{"compound": "Zn8S5Te3", "space_group": "No. 156", "method": "GGA-PBEsol", "shear modulus (Hill average) [GPa]": 28.39, "Young's modulus (Hill average) [GPa]": 74.16, "elastic constant C11 [GPa]": 103.2, "elastic constant C12 [GPa]": 45.29, "elastic constant C13 [GPa]": 38.02}
{"compound": "ScSn2NbO6", "space_group": "No. 38", "method": "PET-OMAD-S (machine-learned potential)", "shear modulus (Hill average) [GPa]": 42.16, "Young's modulus (Hill average) [GPa]": 110.6, "Poisson's ratio (Hill average)": 0.311, "longitudinal speed of sound in a polycrystal [km/s]": 5.197, "transverse speed of sound in a polycrystal [km/s]": 2.719, "elastic Debye temperature [K]": 378.2}
{"compound": "Mo3Te5Se", "space_group": "R3", "method": "rVV10", "shear modulus (Hill average) [GPa]": 21.78, "Young's modulus (Hill average) [GPa]": 55.32, "elastic constant C11 [GPa]": 117.5, "elastic constant C12 [GPa]": 28.98, "elastic constant C13 [GPa]": 22.54}
{"compound": "RuCuZn2", "space_group": "No. 123", "method": "MACE-MPA-0 (machine-learned potential)", "shear modulus (Hill average) [GPa]": 60.80, "Young's modulus (Hill average) [GPa]": 160.8, "elastic constant C11 [GPa]": 212.8, "elastic constant C12 [GPa]": 106.2, "elastic constant C13 [GPa]": 138.4, "elastic constant C33 [GPa]": 169.3}
{"compound": "BaAs2", "space_group": "C2/c", "method": "GGA-PBEsol", "shear modulus (Hill average) [GPa]": 19.86, "Young's modulus (Hill average) [GPa]": 52.28, "Poisson's ratio (Hill average)": 0.316, "longitudinal speed of sound in a polycrystal [km/s]": 3.576, "transverse speed of sound in a polycrystal [km/s]": 1.854, "elastic Debye temperature [K]": 204.7}
{"compound": "Zr2AuB2", "space_group": "No. 65", "method": "PET-OMAD-S (machine-learned potential)", "shear modulus (Hill average) [GPa]": 84.57, "Young's modulus (Hill average) [GPa]": 214.8, "Poisson's ratio (Hill average)": 0.270, "longitudinal speed of sound in a polycrystal [km/s]": 5.288, "transverse speed of sound in a polycrystal [km/s]": 2.969, "elastic Debye temperature [K]": 409.3}
{"compound": "Ba2NiCu", "space_group": "Amm2", "method": "MACE-MPA-0 (machine-learned potential)", "remark": "doubtful: it relaxed to a cell whose proportions differ from the given one's by over 8%", "shear modulus (Hill average) [GPa]": 8.47, "Young's modulus (Hill average) [GPa]": 20.42, "Poisson's ratio (Hill average)": 0.205, "longitudinal speed of sound in a polycrystal [km/s]": 2.163, "transverse speed of sound in a polycrystal [km/s]": 1.317, "elastic Debye temperature [K]": 134.0}
{"compound": "GaIn3N3As", "space_group": "No. 156", "method": "HSE12s", "shear modulus (Hill average) [GPa]": 41.62, "Young's modulus (Hill average) [GPa]": 111.6, "elastic constant C11 [GPa]": 180.0, "elastic constant C12 [GPa]": 75.70, "elastic constant C13 [GPa]": 79.73, "elastic constant C33 [GPa]": 222.6}
{"compound": "MnFe2Ru", "space_group": "No. 139", "method": "MACE-MPA-0 (machine-learned potential)", "shear modulus (Hill average) [GPa]": 100.8, "Young's modulus (Hill average) [GPa]": 245.9, "elastic constant C11 [GPa]": 226.4, "elastic constant C12 [GPa]": 95.00, "elastic constant C13 [GPa]": 107.2, "elastic constant C33 [GPa]": 248.0}
{"compound": "ScCu4Cd", "space_group": "No. 216", "method": "PET-OMAD-S (machine-learned potential)", "shear modulus (Hill average) [GPa]": 61.16, "Young's modulus (Hill average) [GPa]": 156.4, "elastic constant C11 [GPa]": 185.8, "elastic constant C12 [GPa]": 84.00, "elastic constant C44 [GPa]": 69.13, "Poisson's ratio (Hill average)": 0.279}
{"compound": "In4AlP4As", "space_group": "I-4m2", "method": "GFN1-xTB (tight binding)", "shear modulus (Hill average) [GPa]": 23.22, "Young's modulus (Hill average) [GPa]": 62.36, "elastic constant C11 [GPa]": 103.3, "elastic constant C12 [GPa]": 40.51, "elastic constant C13 [GPa]": 55.60, "elastic constant C33 [GPa]": 84.55}
{"compound": "Cs2InCl5", "space_group": "No. 107", "method": "PET-OMAD-S (machine-learned potential)", "shear modulus (Hill average) [GPa]": 4.30, "Young's modulus (Hill average) [GPa]": 11.30, "elastic constant C11 [GPa]": 14.65, "elastic constant C12 [GPa]": 6.76, "elastic constant C13 [GPa]": 8.13, "elastic constant C33 [GPa]": 15.36}
{"compound": "BaCrNiAs2", "space_group": "No. 119", "method": "PET-OMat-S (machine-learned potential)", "shear modulus (Hill average) [GPa]": 31.72, "Young's modulus (Hill average) [GPa]": 80.90, "elastic constant C11 [GPa]": 108.9, "elastic constant C12 [GPa]": 28.69, "elastic constant C13 [GPa]": 46.61, "elastic constant C33 [GPa]": 79.02}
{"compound": "RbCs2As", "space_group": "Fm-3m", "method": "SevenNet-l3i5 (machine-learned potential)", "shear modulus (Hill average) [GPa]": 3.19, "Young's modulus (Hill average) [GPa]": 8.68, "elastic constant C11 [GPa]": 11.45, "elastic constant C12 [GPa]": 10.00, "elastic constant C44 [GPa]": 7.50, "Poisson's ratio (Hill average)": 0.362}
{"compound": "La5Te", "space_group": "No. 123", "method": "PET-OMat-S (machine-learned potential)", "shear modulus (Hill average) [GPa]": 15.72, "Young's modulus (Hill average) [GPa]": 40.14, "elastic constant C11 [GPa]": 62.36, "elastic constant C12 [GPa]": 11.77, "elastic constant C13 [GPa]": 25.21, "elastic constant C33 [GPa]": 30.42}
{"compound": "Zr4Ta4ZnAu3", "space_group": "I4mm", "method": "MACE-MPA-0 (machine-learned potential)", "shear modulus (Hill average) [GPa]": 44.43, "Young's modulus (Hill average) [GPa]": 120.5, "elastic constant C11 [GPa]": 202.6, "elastic constant C12 [GPa]": 88.41, "elastic constant C13 [GPa]": 119.2, "elastic constant C33 [GPa]": 207.8}
{"compound": "Ba2Mg2SiGe", "space_group": "No. 26", "method": "r²SCAN", "shear modulus (Hill average) [GPa]": 20.95, "Young's modulus (Hill average) [GPa]": 51.73, "Poisson's ratio (Hill average)": 0.234, "longitudinal speed of sound in a polycrystal [km/s]": 3.811, "transverse speed of sound in a polycrystal [km/s]": 2.245}
{"compound": "Mg5CdHfO8", "space_group": "No. 71", "method": "GGA-PBEsol", "shear modulus (Hill average) [GPa]": 79.30, "Young's modulus (Hill average) [GPa]": 197.5, "highest zone-centre vibration of the computed cell [cm⁻¹]": 650.7, "energy of mixing from Mg6HfO8 and Cd6HfO8 in the Fm-3m structure [meV/atom]": 26.65, "Poisson's ratio (Hill average)": 0.245, "longitudinal speed of sound in a polycrystal [km/s]": 6.594}
{"compound": "Sc4SbGaN2", "space_group": "No. 187", "method": "PET-OMat-S (machine-learned potential)", "shear modulus (Hill average) [GPa]": 65.80, "Young's modulus (Hill average) [GPa]": 163.7, "elastic constant C11 [GPa]": 194.8, "elastic constant C12 [GPa]": 75.27, "elastic constant C13 [GPa]": 52.25, "elastic constant C33 [GPa]": 210.0}
{"compound": "MgAl2Se4", "space_group": "I-4", "method": "Hartree-Fock", "shear modulus (Hill average) [GPa]": 24.37, "Young's modulus (Hill average) [GPa]": 60.64, "elastic constant C11 [GPa]": 59.50, "elastic constant C12 [GPa]": 24.19, "elastic constant C13 [GPa]": 32.04}
{"compound": "KTaO3", "space_group": "No. 221", "system": "started as P4mm", "method": "DFT-LDA", "shear modulus (Hill average) [GPa]": 134.8, "Young's modulus (Hill average) [GPa]": 335.7, "elastic constant C11 [GPa]": 495.6, "elastic constant C12 [GPa]": 81.83, "elastic constant C44 [GPa]": 100.5, "experiment": "shear modulus = 124 GPa, Young's modulus = 316 GPa, C11 = 434.4 GPa (cubic perovskite, single crystal, Brillouin scattering), C12 = 102.7 GPa (cubic perovskite, single crystal, Brillouin scattering), C44 = 99 GPa (cubic perovskite, single crystal, Brillouin scattering)"}
{"compound": "In4P2AsSb", "space_group": "P-4m2", "method": "GGA-PBEsol", "shear modulus (Hill average) [GPa]": 25.88, "Young's modulus (Hill average) [GPa]": 67.34, "elastic constant C11 [GPa]": 95.49, "elastic constant C12 [GPa]": 29.60, "elastic constant C13 [GPa]": 44.47, "elastic constant C33 [GPa]": 79.42}
{"compound": "Hg4MgS5", "space_group": "No. 160", "method": "PET-MAD-S 1.6 (machine-learned potential)", "shear modulus (Hill average) [GPa]": 13.47, "Young's modulus (Hill average) [GPa]": 37.34, "elastic constant C11 [GPa]": 77.60, "elastic constant C12 [GPa]": 45.62, "elastic constant C13 [GPa]": 40.62, "elastic constant C33 [GPa]": 83.98}
{"compound": "Pb2Sn2S3Se", "space_group": "No. 166", "method": "GGA-PBEsol", "shear modulus (Hill average) [GPa]": 32.77, "Young's modulus (Hill average) [GPa]": 82.94, "elastic constant C11 [GPa]": 100.2, "elastic constant C12 [GPa]": 30.44, "elastic constant C13 [GPa]": 46.03, "elastic constant C33 [GPa]": 85.30}
{"compound": "TiSSe", "space_group": "No. 62", "method": "PET-OMAD-S (machine-learned potential)", "shear modulus (Hill average) [GPa]": 17.38, "Young's modulus (Hill average) [GPa]": 43.92, "Poisson's ratio (Hill average)": 0.264, "longitudinal speed of sound in a polycrystal [km/s]": 3.513, "transverse speed of sound in a polycrystal [km/s]": 1.990, "elastic Debye temperature [K]": 242.5}
{"compound": "Rb2AcBiS4", "space_group": "No. 10", "method": "MACE-MPA-0 (machine-learned potential)", "shear modulus (Hill average) [GPa]": 20.16, "Young's modulus (Hill average) [GPa]": 50.84, "Poisson's ratio (Hill average)": 0.261, "longitudinal speed of sound in a polycrystal [km/s]": 3.581, "transverse speed of sound in a polycrystal [km/s]": 2.037, "elastic Debye temperature [K]": 213.7}
{"compound": "Sn6Si3Ge", "space_group": "No. 160", "method": "PET-OMAD-S (machine-learned potential)", "shear modulus (Hill average) [GPa]": 23.14, "Young's modulus (Hill average) [GPa]": 60.35, "elastic constant C11 [GPa]": 86.41, "elastic constant C12 [GPa]": 35.00, "elastic constant C13 [GPa]": 31.02, "elastic constant C33 [GPa]": 95.75}
{"compound": "ScPd6Sb", "space_group": "P4/mmm", "method": "PET-OMAD-S (machine-learned potential)", "shear modulus (Hill average) [GPa]": 66.47, "Young's modulus (Hill average) [GPa]": 175.2, "elastic constant C11 [GPa]": 273.0, "elastic constant C12 [GPa]": 90.41, "elastic constant C13 [GPa]": 120.8, "elastic constant C33 [GPa]": 233.4}
{"compound": "Pd5SnAs", "space_group": "No. 123", "method": "PET-MAD-S 1.6 (machine-learned potential)", "shear modulus (Hill average) [GPa]": 45.11, "Young's modulus (Hill average) [GPa]": 122.0, "elastic constant C11 [GPa]": 181.4, "elastic constant C12 [GPa]": 125.3, "elastic constant C13 [GPa]": 108.8, "elastic constant C33 [GPa]": 193.0}
{"compound": "CuCdGaS3", "space_group": "No. 8", "method": "GGA-PBEsol", "shear modulus (Hill average) [GPa]": 27.36, "Young's modulus (Hill average) [GPa]": 73.34, "Poisson's ratio (Hill average)": 0.340, "longitudinal speed of sound in a polycrystal [km/s]": 4.921, "transverse speed of sound in a polycrystal [km/s]": 2.422}
{"compound": "Mg6Se5S", "space_group": "No. 189", "method": "PET-OMAD-S (machine-learned potential)", "shear modulus (Hill average) [GPa]": 34.53, "Young's modulus (Hill average) [GPa]": 87.75, "highest zone-centre vibration of the computed cell [cm⁻¹]": 367.4, "energy of mixing from MgSe and MgS in the P63/mmc structure [meV/atom]": 6.020, "Poisson's ratio (Hill average)": 0.271, "longitudinal speed of sound in a polycrystal [km/s]": 5.243}
{"compound": "Sr2AsPS6", "space_group": "No. 146", "method": "MACE-MPA-0+D3(BJ) (machine-learned potential)", "shear modulus (Hill average) [GPa]": 5.65, "Young's modulus (Hill average) [GPa]": 15.92, "elastic constant C11 [GPa]": 64.66, "elastic constant C12 [GPa]": 43.41, "elastic constant C13 [GPa]": 15.08, "elastic constant C33 [GPa]": 27.24}